Simulation summary

With vdW-DF2, we obtain for PtAs in P63/mmc a density of states within about 0.4 eV of the Fermi level of 0.602 states/eV per atom and a highest zone-centre vibration of the computed cell of 176.8 cm⁻¹.
When unstrained MgSiO3 (R-3) is measured, the highest zone-centre phonon is 802 cm⁻¹ (powder, 293 K, Raman spectroscopy). Calculations on MgSiO3 (magnesium metasilicate) in R3c, #161 (-1.5% uniaxial strain along [0001]) with GGA-PBE (remark: without LO-TO splitting) yield a highest zone-center phonon of 821 cm⁻¹.
Calculations on W2Mo2Se5Te3 in P3m1, #156 with optB88-vdW (remark: doubtful: the gap is so narrow that the bands may be inverted) yield a hole mass (harmonic mean over directions) of 1.035 m_e.
Experiment gives unstrained InGaP2 (alloy, F-43m) a highest zone-centre phonon of 372 cm⁻¹ (infrared transmission). With GGA-PBE, we obtain for CuPt-type InGaP2 (+1.5% biaxial strain in the (0001) plane, other dimensions held) (remark: without LO-TO splitting) a highest zone-center phonon of 328 cm⁻¹.
As measured, ZrO2 (P21/c) has a band gap of 5.5 eV. With GGA-PBE, we obtain for rutile-type zirconium(IV) oxide a calculated band gap of 3.55 eV.
Calculations on LaInScAlO6 in I-4, #82 with SevenNet-l3i5 (machine-learned potential) (remark: without LO-TO splitting) yield a highest zone-center phonon of 740 cm⁻¹.
With PBE+D3(BJ), we obtain for AuSbH4 in Cmmm, #65 (at 4.5 GPa) a lattice constant a of 6.160 Å, a lattice constant b of 6.440 Å, a lattice constant c of 3.249 Å, a density of 8.317 g/cm³, a mean distance to the nearest neighbour of 1.874 Å and a mean distance from the Sb site to its 6 nearest neighbours of 2.121 Å.
Calculations on the zirconium titanium silicide ZrTiSi4 in F222, #22 (at 2.5 GPa) with GGA-PBE yield a volume of 15.2 Å³ per atom.
Calculations on the lanthanum lutetium aluminum oxide LaLuAl2O6 in R32, #155 (+1.2% biaxial strain in the (0001) plane) with GGA-PBEsol yield a mean in-plane stress, positive in tension of 5.551 GPa.
With r2SCAN+rVV10, we obtain for the tungsten molybdenum telluride WMoTe4 in P-6m2, #187 (remark: doubtful: two programs disagree under rev-vdW-DF2) a hole mass (harmonic mean over directions) of 1.291 m_e.
With SevenNet-0 (machine-learned potential), we obtain for Zr2CO in Imma a bulk modulus of 221 GPa.
As measured, Au3In (Pmmn) has a volume of 17.98 Å³/atom (diffraction). With SevenNet-0 (machine-learned potential), we obtain for Au3In intermetallic in Pm-3m, #221 a volume of 19.1 Å³ per atom.